Within DFT-r2SCAN, MgSiO₃ orthopyroxene is found to have an atomic volume of 10.4 Å³ per atom. In experiments on it, the volume is 10.39 Å³/atom (diffraction).
Within DFT-r2SCAN, NaCa12BiSn4Te18 [P4/mmm] is found to have an atomic volume of 32.7 Å³ per atom.
Within DFT-r2SCAN, Y₉Rh₄Pd₂₃ [#123] is found to have an atomic volume of 17.0 Å³ per atom.
CuMn₁₄S₁₄I [#82] was studied in DFT-HSE06, where its atomic volume equals 22.5 Å³ per atom.
Within DFT-HSE06, La₂(CN₂)₃ [#12] is found to have an atomic volume of 15.0 Å³ per atom.
Within r2SCAN+rVV10, hexagonal Y₂O₂S [#164] is found to have an atomic volume of 16.3 Å³ per atom.
Within DFT-r2SCAN, Zr₃Ti₄Al₁₃ [#123] is found to have an atomic volume of 16.7 Å³ per atom.
Ba₂ThTaO₆ [#87] was studied in DFT-r2SCAN, where its atomic volume equals 16.1 Å³ per atom.
Cu₂CdGe₃S₈ [#81] was studied in DFT-r2SCAN, where its atomic volume equals 21.2 Å³ per atom.
9R-BaRuO₃ was studied in DFT-PBEsol, where its atomic volume equals 13.4 Å³ per atom. In the lab, BaRuO3 (R-3m) shows a volume of 13.78 Å³/atom (diffraction).
Within r2SCAN+rVV10, RaPt₂ [#191] is found to have an atomic volume of 26.6 Å³ per atom.
Ba₂Th₂ScSb₃S₂ [#139] was studied in r2SCAN+rVV10, where its atomic volume equals 30.8 Å³ per atom.
MgTiTeO₆ [#149] was studied in PBE0, where its atomic volume equals 11.2 Å³ per atom.
Within HSEsol, NaMg₇Hg₂₃BS₃₂ [#8] is found to have an atomic volume of 23.9 Å³ per atom.
FeCoAlSi [#216] was studied in DFT-r2SCAN, where its atomic volume equals 10.7 Å³ per atom.
Within r2SCAN+rVV10, tetragonal BaO2 [I4/mmm] is found to have an atomic volume of 16.4 Å³ per atom. In experiments on BaO2 (I4/mmm), the volume is 16.52 Å³/atom (diffraction).